First-principles data

With PET-OMat-S+D3(BJ) (machine-learned potential), we obtain for rhombohedral scandium yttrium aluminum nitride (Sc2Y2AlN5) (R3m) (pressure: 20 GPa) a V/N of 10.9 Å3/atom.
With r2SCAN, we obtain for tetragonal titanium tin sulfide (TiSnS4) (I-4) (uniaxial [001] strain of -3%) a V/N of 27.2 Å3/atom.
With LDA, we obtain for tetragonal Ta-W-Cr compound TaW2Cr2 (I4/mmm) a V/N of 14.1 Å3/atom.
Calculations on rhombohedral Sc3NO3 (R-3m) with PBEsol yield a V/N of 12.3 Å3/atom.
With r2SCAN, we obtain for antifluorite Li2Se (Fm-3m) (+0.5% (110) biaxial strain) a V/N of 18.2 Å3/atom. In the lab, unstrained Li2Se (Fm-3m) shows a volume of 18.05 Å³/atom (diffraction).
Calculations on trigonal ordered GaSb0.5As0.5 (P3m1) (ordered P3m1 structure with 12% unlike-atom pairs) with PET-OMat-S+D3(BJ) (machine-learned potential) yield a V/N of 25.9 Å3/atom.
Calculations on LaNiIn2 (Cmmm) with PBEsol yield a V/N of 23.0 Å3/atom.
Calculations on rhombohedral ZnMgGe2O6 (R3) with PET-OMAD-S (machine-learned potential) yield a V/N of 9.9 Å3/atom.
With PBEsol, we obtain for TiIrSi (Pnma) a V/N of 14.3 Å3/atom.
Calculations on orthorhombic calcium fluoride (CaF2) (Pnma) (uniaxial [010] strain of -1%) with PET-OMat-S (machine-learned potential) yield a V/N of 12.9 Å3/atom. Experimentally, unstrained CaF2 (Fm-3m) has a volume of 13.59 Å³/atom (298 K, diffraction).
With r2SCAN, we obtain for orthorhombic hafnium tungsten oxide (HfWO4) (Cmmm) a V/N of 11.9 Å3/atom.
Calculations on La2MgIn9 (P-3m1) (+3% biaxial strain in the (0001) plane) with PBE yield a V/N of 28.2 Å3/atom.
With PBE, we obtain for hexagonal manganese nickel phosphide (MnNiP) (P-62m) (-1.6% (0001) biaxial strain) a V/N of 11.2 Å3/atom.
With LDA, we obtain for cubic indium telluride (InTe) (Fm-3m) (+1% (001) biaxial strain) a V/N of 28.4 Å3/atom. In the lab, unstrained InTe (Fm-3m) shows a volume of 29.22 Å³/atom (diffraction).
With PET-OMAD-S (machine-learned potential), we obtain for orthorhombic Mg2Na2CS (Pmm2) a V/N of 20.5 Å3/atom.
Calculations on monoclinic lithium gold copper germanide (Li4Au3Cu3Ge2) (Cm) (+3.6% (010) biaxial strain) with PBE yield a V/N of 17.6 Å3/atom.
With MACE-MPA-0 (machine-learned potential), we obtain for Hg2Zn5S6Se (R3m) (-0.75% biaxial strain in the (0001) plane) a V/N of 22.2 Å3/atom.
Calculations on cubic Pd-Au-In compound Pd2AuIn (Fm-3m) (pressure: 5 GPa) with PET-MAD-S 1.6 (machine-learned potential) yield a V/N of 16.2 Å3/atom.
Calculations on GeBi2S2Te2 (I-4m2) (at 4 GPa) with r2SCAN+rVV10 yield a V/N of 27.5 Å3/atom.
Calculations on hexagonal Co-Al compound CoAl (P-6m2) with r2SCAN yield a V/N of 12.1 Å3/atom.
Calculations on hexagonal tin zinc sulfide (SnZnS2) (P-6m2) (pressure: 0.5 GPa) with rev-vdW-DF2 yield a V/N of 26.6 Å3/atom.
With PET-OMAD-S (machine-learned potential), we obtain for hexagonal sodium gallium oxide (NaGaO2) (P63/mmc) a V/N of 12.4 Å3/atom. Experimentally, NaGaO2 (Pna21) has a volume of 13.12 Å³/atom (diffraction).
Calculations on monoclinic ordered Ge0.5Si0.5O2 (P21) (+0.75% (001) biaxial strain) with PET-OMat-S+D3(BJ) (machine-learned potential) yield a V/N of 14.3 Å3/atom.
With PBE, we obtain for orthorhombic Ru-Cu-Al compound RuCu2Al3 (Fmm2) a V/N of 14.1 Å3/atom.
With PBE, we obtain for hexagonal ordered CuTe0.5Se0.5 (P-6m2) (pressure: 6 GPa) a V/N of 21.3 Å3/atom.
Calculations on orthorhombic Ba-Ga-Al compound BaGa2Al2 (Imm2) with PBE yield a V/N of 23.6 Å3/atom.
With r2SCAN, we obtain for trigonal ZrSiC2 (P3m1) a V/N of 13.3 Å3/atom.
Calculations on tetragonal thallium telluride (Tl2Te5) (I4/m) (+1.6% (110) biaxial strain) with PBEsol yield a V/N of 34.2 Å3/atom.
Calculations on orthorhombic ordered W0.8Mo0.2N (Amm2) with CHGNet 0.3.0 (machine-learned potential) yield a V/N of 10.4 Å3/atom.
Calculations on rhombohedral ZrHfCN (R3m) with PBE yield a V/N of 12.4 Å3/atom.
Calculations on tetragonal barium calcium ruthenium oxide (BaCaRu2O6) (P4/mmm) with MACE-MPA-0 (machine-learned potential) yield a V/N of 12.8 Å3/atom.
With PBE, we obtain for tetragonal Hf-Ag-Ga compound HfAgGa2 (P4/mmm) (+3% (001) biaxial strain) a V/N of 18.1 Å3/atom.